Compound & Symmetry & System & Method & Remark & Result & lab value \\
\hline
MgPt8 & I4/mmm & - & LAK & doubtful: it includes the strain energy of another functional's geometry & ΔEf -0.28 eV/atom & - \\
MoW2S4Se2 & P-3m1 & - & r²SCAN+rVV10 & - & ΔEf -0.58 eV/atom & - \\
TaNbCN & R-3m & - & r²SCAN & - & DOS near EF (about ±0.2 eV) 0.259 states/eV per atom & - \\
ScGaCl6 & C2 & - & r²SCAN & doubtful & electron effective mass 1.56 mₑ & - \\
Mn2AlB2 MAB phase & - & +2% strain along the [001] axis, no transverse cell relaxation & CHGNet 0.3.0 (machine-learned potential) & - & strain energy per atom 2.124 meV atom⁻¹; uniaxial stress σ (positive in tension) 3.761 GPa & - \\
FeIr4Si2 & R-3m & - & BLYP & - & magnetic moment 0.55 μB per atom & - \\
Sc2GeTe4 & Fd-3m & - & DFT-LDA & - & hole effective mass (harmonic mean over directions) 0.249 mₑ & - \\
CuAgIrBr6 & R3 & -1.2% biaxial strain in the (0001) plane & DFT-LDA & - & theoretical electronic band gap 0.00 eV & - \\
CaAuZn2Ga & I4mm & - & GGA-PBEsol & - & volume 19.0 Å3/atom & - \\
Nb7C2N5 & Immm & - & r²SCAN & - & a-axis length 3.123 Å; lattice constant b 4.398 Å; lattice parameter c 22.23 Å; ρ_calc 8.098 g/cm^3; average distance from each atom to its closest neighbor 2.190 Å; shortest N nearest-neighbour distance 2.199 Å & - \\
CrFe6Ni7 & P4/mmm & pressurized to 1.5 GPa & PET-OMat-S (machine-learned potential) & - & volume 11.1 Å3/atom & - \\
wurtzite MgTe & P63mc & +5.4% shear strain between [1-100] and [11-20] & GGA-PBEsol & - & hole effective mass (harmonic mean over directions) 0.497 mₑ; strain energy per atom 3.301 meV atom⁻¹; shear component of the stress tensor 0.587 GPa & - \\
Pt5PbGe & P4/mmm & - & PET-OMAD-S (machine-learned potential) & without LO-TO splitting & highest phonon wavenumber at q = 0 (without LO–TO splitting) 240 1/cm & - \\
TaNbPt3 & P4mm & - & OFR2 & doubtful: it includes the strain energy of another functional's geometry & ΔEf -0.67 eV/atom & - \\
CuPTe3 & P4_2/mnm & (001) in-plane biaxial strain of -0.75% & HSE & - & DOS near EF (about ±0.4 eV) 0.327 states/eV per atom & - \\
CdGeN2 & R-3m & - & GGA-PBEsol & without LO-TO splitting & highest phonon wavenumber at q = 0 (without LO–TO splitting) 896 1/cm & - \\
VPt7 & Fm-3m & - & r²SCAN & - & bulk modulus 257 GPa & - \\
PtAl5 & P-3m1 & using the NiAl5 cell parameters & r²SCAN & - & C33 269.7 GPa; C44 50.24 GPa; ν_VRH 0.331; speed of sound (longitudinal, polycrystalline) 6.071 km s⁻¹; polycrystalline transverse sound velocity 3.051 km s⁻¹; Debye temperature ΘD from the average sound velocity 416.2 K & - \\
Ag3CrF7 & Cm & - & GGA-PBEsol & - & ΔEf -1.61 eV/atom & - \\
KNbO3 & Amm2 & pressurized to 10 GPa & AM05 & - & electron effective mass 0.41 mₑ & - \\
Ag2Cu3CoSn2 & Pm & pressurized to 4 GPa & r²SCAN & - & distance from Ag to its farthest first-shell neighbor 3.088 Å; relative volume change -3.124 % & - \\
Kr & P6_3/mmc & - & PBEsol+D3(BJ) & - & theoretical min. direct gap 7.152 eV & Kr (solid, Fm-3m): band gap = 11.6 eV (single crystal) \\
TlNiScF6 & P312 & - & CHGNet 0.3.0 (machine-learned potential) & - & shear modulus (VRH average) 9.71 GPa; VRH Young's modulus 26.38 GPa; C11 59.08 GPa; C12 35.58 GPa; C13 23.14 GPa; C33 29.02 GPa & - \\
BaFeN3 & Pmc2_1 & - & LAK & - & DOS near EF (about ±0.2 eV) 0.198 states/eV per atom & - \\
ordered HgMnSe0.5Te1.5 & P3m1 & using the Hg2Zn2SeTe3 cell parameters & GGA-PBEsol & - & DOS near EF (about ±0.2 eV) 0.318 states/eV per atom; spin polarization P close to the Fermi level -62.60 %; maximum local spin moment 4.215 μ_B & - \\
AgC2N3 & Pnma & +3% biaxial strain in the (001) plane & GGA-PBEsol & doubtful & hole effective mass (harmonic mean over directions) 1.153 mₑ & - \\
Fe3Pt2Pd3 & P-4m2 & (001) in-plane biaxial strain of +3% & r²SCAN & - & DOS near EF (about ±0.2 eV) 0.648 states/eV per atom; spin polarization P close to the Fermi level -50.64 %; maximum local spin moment 3.291 μ_B & - \\
ZrSiGe2 & Pmm2 & - & GGA-PBEsol & - & ΔEf 0.39 eV/atom & - \\
V2Pd3Au3 & Fmmm & - & r²SCAN & - & a-axis length 7.848 Å; lattice constant b 7.980 Å; lattice parameter c 8.112 Å; ρ_calc 13.23 g/cm^3; average distance from each atom to its closest neighbor 2.798 Å & - \\
Mg3SSe2 & P3m1 & - & GGA-PBEsol & - & electron effective mass 0.21 mₑ & - \\
Mg2Ni2Si3 & C2/m & [100] axis strained uniaxially by -2% & r²SCAN & - & a-axis length 8.997 Å; lattice constant b 3.776 Å; lattice parameter c 6.286 Å; ρ_calc 4.337 g/cm^3; average distance from each atom to its closest neighbor 2.361 Å; shortest Mg nearest-neighbour distance 2.518 Å & - \\
AlAsO4 & C222_1 & (001) in-plane biaxial strain of -1% & GGA-PBEsol & - & volume 15.2 Å3/atom & unstrained AlAsO4 (P3121): volume = 13.66 Å³/atom (diffraction) \\